Calculated properties

r2SCAN+D3(BJ) predicts that Hf2IClBr4 in Pm (remark: without LO-TO splitting) has a highest phonon wavenumber at q = 0 (without LO–TO splitting) of 280 cm⁻¹.
r²SCAN predicts that CaAg3Ga in I4mm (remark: without LO-TO splitting) has a highest phonon wavenumber at q = 0 (without LO–TO splitting) of 205 cm⁻¹.
GGA-PBEsol predicts that GaAl2PSb2 in Imm2 (remark: without LO-TO splitting) has a highest phonon wavenumber at q = 0 (without LO–TO splitting) of 420 cm⁻¹.
PET-MAD-S 1.6 (machine-learned potential) gives VZn3Ga3 in R-3m (remark: without LO-TO splitting) a highest phonon wavenumber at q = 0 (without LO–TO splitting) of 278 cm⁻¹.
PET-MAD-S 1.6 (machine-learned potential) gives Cu2SnTe3 in Imm2 (-0.8% (001) biaxial strain) (remark: without LO-TO splitting) a highest phonon wavenumber at q = 0 (without LO–TO splitting) of 187 cm⁻¹.
PET-OMAD-S (machine-learned potential) gives Cs2Al2N2S in C2/m (remark: without LO-TO splitting) a highest phonon wavenumber at q = 0 (without LO–TO splitting) of 697 cm⁻¹.
MACE-MPA-0 (machine-learned potential) gives SrCuGe3 in I4mm (remark: without LO-TO splitting) a highest phonon wavenumber at q = 0 (without LO–TO splitting) of 178 cm⁻¹.
HSE gives Cs2ZrCl4Br2 in C2/m (remark: without LO-TO splitting) a highest phonon wavenumber at q = 0 (without LO–TO splitting) of 302 cm⁻¹.
rev-vdW-DF2 predicts that MgTe in R-3m (+0.5% (0001) biaxial strain) (remark: without LO-TO splitting) has a highest phonon wavenumber at q = 0 (without LO–TO splitting) of 246 cm⁻¹.
HSE predicts that Ru2CoAl3 in P4/mmm (remark: without LO-TO splitting) has a highest phonon wavenumber at q = 0 (without LO–TO splitting) of 408 cm⁻¹.
PET-OMAD-S+D3(BJ) (machine-learned potential) gives Cu2CdSnSe3Te in Cm ((010)-plane biaxial strain: -1.5%, cell clamped out of plane) (remark: without LO-TO splitting) a highest phonon wavenumber at q = 0 (without LO–TO splitting) of 241 cm⁻¹.
AM05 gives chalcopyrite AgInTe2 (remark: without LO-TO splitting) a highest phonon wavenumber at q = 0 (without LO–TO splitting) of 165 cm⁻¹. In experiments on it, the highest zone-centre phonon is 168 cm⁻¹ (far-infrared reflectivity).
GGA-PBEsol predicts that SrMgIn4Pd2 in Immm (remark: without LO-TO splitting) has a highest phonon wavenumber at q = 0 (without LO–TO splitting) of 329 cm⁻¹.
GGA-PBEsol predicts that K2MgGeSe4 in I-42m ((110)-plane biaxial strain: +3.6%, cell clamped out of plane) (remark: without LO-TO splitting) has a highest phonon wavenumber at q = 0 (without LO–TO splitting) of 285 cm⁻¹.
PET-OMAD-S (machine-learned potential) predicts that Bi2Se3 in P21/m (remark: without LO-TO splitting) has a highest phonon wavenumber at q = 0 (without LO–TO splitting) of 171 cm⁻¹. When Bi2Se3 (R-3m) is measured, the highest zone-centre phonon is 177.7 cm⁻¹ (4 K, Raman scattering).
HSE predicts that Hf2AlC in R3m (remark: without LO-TO splitting) has a highest phonon wavenumber at q = 0 (without LO–TO splitting) of 619 cm⁻¹.